First-principles data

formula	space group	theory	V/N [Å^3/atom]	observed
1T-LiTiS2	-	r²SCAN	16.1	volume = 16.03 Å³/atom (diffraction)
In(SH)S	Pmn2_1, no. 31	r2SCAN+rVV10	18.1	-
TiV3C	Pnma, no. 62	r²SCAN	12.0	-
TaSi	Immm, no. 71	r²SCAN	16.4	-